Calculated properties

Compound; Symmetry; Case; measured; Functional; Remark; Result
Ru₃Hf₃As₂P; P6̄; biaxial ε∥ = -3%, (112̄0) plane; -; PBEsol; doubtful; energy relative to the unstrained cell 34.67 meV/atom
zinc silicon nitride; P3m1; -; -; vdW-DF-cx; -; elastic Debye temperature 684.1 K
Ge₃Sb₄; I4̄3d; -; -; PBEsol; -; "density 7.163 g/cm³; mean distance to the nearest neighbour 2.837 Å; lattice constant a 8.679 Å; mean distance from the Sb site to its 3 nearest neighbours 2.837 Å"
Mn₂BiScO₆; R3; uniaxial strain ε = +3.6% along [0001]; -; PBE0; -; calculated band gap 1.52 eV
Al₃TiC₃; P6₃/mmc; -; -; PBEsol; -; formation energy -0.29 eV per atom
MoReTe4; P-6m2; -; -; vdW-DF-cx; doubtful: it includes the strain energy of another functional's geometry; formation energy 0.09 eV per atom
Ba2SrSn3O9; P4/mmm; -1.5% biaxial strain in the (001) plane; -; PET-MAD-S 1.6+D3(BJ) (machine-learned potential); -; volume 13.4 Å³ per atom
Al₃Cu₂; P3̄m1; biaxial ε∥ = -0.8%, (0001) plane; -; PBE; -; volume 14.8 Å³ per atom
wurtzite magnesium telluride; -; uniaxial strain ε = +2% along [11̄00]; unstrained MgTe (P63mc): volume = 32.42 Å³/atom (diffraction); PET-OMAD-S (machine-learned potential); -; volume 33.5 Å³ per atom
zinc-blende cadmium sulfide; -; -; volume = 24.81 Å³/atom (diffraction); rVV10; -; volume 26.3 Å³ per atom
Zn₂SeTe; P3m1; -; ZnSe0.5Te0.5 (alloy, F-43m): band gap = 2.3 eV; LDA; -; calculated band gap 0.25 eV
TiGe3O8; Immm; -; -; PBE; doubtful; mean electron effective mass 1.15 electron masses
manganese(II) chloride; P4₂/nmc; same cell size and shape as ZnCl₂; -; LDA; -; largest spin moment on one atom 4.346 μB
CuAu-ordered AlGaN₂; -; -; -; r2SCAN+rVV10; -; bulk modulus 206 GPa
Ni₆SbTe₂; I4mm; +3.38% shear deformation between [001] and [100]; -; PBEsol; -; "density of states within about 0.2 eV of the Fermi level 0.707 states/eV per atom; energy relative to the unstrained cell 3.066 meV/atom; shear stress 1.929 GPa"
AlBSb₂; R3m; biaxial ε∥ = +2.25%, (0001) plane; -; PBEsol; -; volume 24.3 Å³ per atom
NiSr₂TeO₆; I4/m; uniaxial strain ε = -1% along [001]; unstrained NiSr2TeO6 (monoclinic distorted perovskite, C2/m): density = 6.15 g/cm³ (X-ray density, X-ray diffraction); r²SCAN; not the ground state; "lattice constant a 5.567 Å; lattice constant c 7.953 Å; density 6.165 g/cm³; mean distance to the nearest neighbour 2.069 Å; shortest distance from Sr to its first shell of neighbours 2.590 Å; longest distance from Sr to its first shell of neighbours 2.784 Å"
Mn₂BaSb₂; I4/mmm; -; ordered moment = 3.83 μB (for Mn, at 6 K, by neutron diffraction, on a single crystal); r²SCAN; not the ground state; "density of states within about 0.2 eV of the Fermi level 0.692 states/eV per atom; spin polarisation near the Fermi level -37.23 %; largest spin moment on one atom 3.886 μB"
AlGaNP; P3m1; biaxial ε∥ = -1%, (0001) plane; -; PET-OMat-S+D3(BJ) (machine-learned potential); -; "energy relative to the unstrained cell 1.927 meV/atom; mean in-plane stress, positive in tension -2.091 GPa"
alpha-silver orthovanadate; -; -; static permittivity = 13 (polycrystal, 92% dense, 298 K, AC impedance spectroscopy); PBEsol; doubtful; static dielectric constant 11.9
Zr₃SrO₆; P4/mmm; -; -; PBEsol; -; density of states within about 0.2 eV of the Fermi level 0.539 states/eV per atom
Cd3Hg2ZnTe6; P3m1; -; -; HSE06; -; calculated smallest direct gap 0.818 eV
MnI2; C2/m; -; -; rev-vdW-DF2; -; "shortest distance from Mn to its first shell of neighbours 2.876 Å; longest distance from Mn to its first shell of neighbours 2.896 Å"
yttrium tantalate; I4̄m2; -; -; LDA; -; bulk modulus 181 GPa